First-principles data

1. FePd$_{3}$Ni$_{3}$Al in P$\bar{4}$m2: PET-OMat-S (machine-learned potential) (remark: without LO-TO splitting) maximum zone-center phonon frequency (no LO-TO splitting) 298 cm^-1
2. InGa$_{2}$As$_{2}$Sb in P3m1, (10$\bar{1}$0) in-plane biaxial strain of -1%: PBE+D3 calculated VBM–CBM gap 0.0 eV
3. In2NP in P-6m2: PBE+D3(BJ) E$_{form}$ 0.7 eV/atom
4. ordered InSe$_{0.5}$S$_{0.5}$, 2D form, in-plane strain: +0.5%, biaxial: optB88-vdW (remark: doubtful) valence band maximum below the vacuum level 6.2 eV
5. PtPdNi2Si4 in Pm: r2SCAN (remark: doubtful: it includes the strain energy of another functional's geometry) E$_{form}$ -0.5 eV/atom
6. ordered GaSe$_{0.125}$S$_{0.875}$ in P3m1: HSE06@PBE calculated lowest direct band-gap energy E$_{dir}$ 2.367 eV
7. CdCePd in P-62m, on the lattice of MgCePd: r2SCAN (remark: doubtful: the run may have ended in a false, metastable or unconverged electronic or spin state) total magnetic moment per atom 0.3 μ_B/atom
8. Mg$_{3}$SnSe$_{2}$Te$_{2}$ in Pmmm, [001] axis strained uniaxially by +1.5%: r2SCAN volume 26 Å³ per atom
9. zinc-blende CdSe in F-43m: PBE ν$_{VRH}$ 0.350, longitudinal acoustic velocity (polycrystalline average) 3.488 km/s, isotropic aggregate V$_{S}$ 1.677 km/s, elastic Debye temperature θ$_{D}$ 181.0 K [measured: CdSe (P63mc): Poisson's ratio 0.37, longitudinal speed of sound 3.63 km/s, Debye temperature 181 K; CdSe (hexagonal, class 6mm, P63mc): transverse speed of sound 1540 m/s (piezoelectrically stiffened shear mode v4D)]
10. NiCu$_{2}$Zn in P4/mmm, (001) in-plane biaxial strain of -1.6%: PBEsol volume 11 Å³ per atom [measured: unstrained NiCu2Zn (P4/mmm): volume 12.01 Å³/atom (diffraction)]
11. Rb2CsScF6 in I4/m, -1.2% biaxial strain in the (110) plane: LDA strain energy E$_{s}$ 1.469 meV per atom, direction-averaged in-plane stress σ$_{ip}$ (positive for tension) -1.046 GPa
12. KTaO$_{3}$ in Pm$\bar{3}$m, ε$_{biax}$ = +2% in the (001) plane, all other strains zero: GW (G0W0 from PBE) calculated lowest direct band-gap energy E$_{dir}$ 3.697 eV [measured: unstrained KTaO3 (Pm-3m): smallest direct gap 4.35 eV (single crystal, spectroscopic ellipsometry)]
13. BN in P-6m2: GW (G0W0 from PBE) calculated lowest direct band-gap energy E$_{dir}$ 5.899 eV [measured: BN (hexagonal (layered), P63/mmc): smallest direct gap 6.42 eV (film, 300 K, photocurrent excitation spectroscopy)]
14. Sc6AlN7 in R-3m: PET-OMAD-S+D3(BJ) (machine-learned potential) C44 165.7 GPa, ν$_{VRH}$ 0.197, longitudinal acoustic velocity (polycrystalline average) 10.02 km/s, isotropic aggregate V$_{S}$ 6.155 km/s, elastic Debye temperature θ$_{D}$ 924.8 K
15. ordered W$_{0.5}$Mo$_{0.5}$ in Cmmm, (001) in-plane biaxial strain of -1%: MACE-MPA-0 (machine-learned potential) strain energy E$_{s}$ 5.416 meV per atom, direction-averaged in-plane stress σ$_{ip}$ (positive for tension) -5.600 GPa
16. Mo$_{3}$Ru$_{3}$Co in R3m, (0001) in-plane biaxial strain of -1.5%: PBEsol unit-cell parameter a 2.659 Å, lattice parameter c 46.45 Å, crystal density 11.38 g/cm³, average distance from each atom to its closest neighbor 2.642 Å, distance from molybdenum to the closest atom in its first coordination shell 2.618 Å, longest Mo–X distance (X = first-shell neighbor) 2.745 Å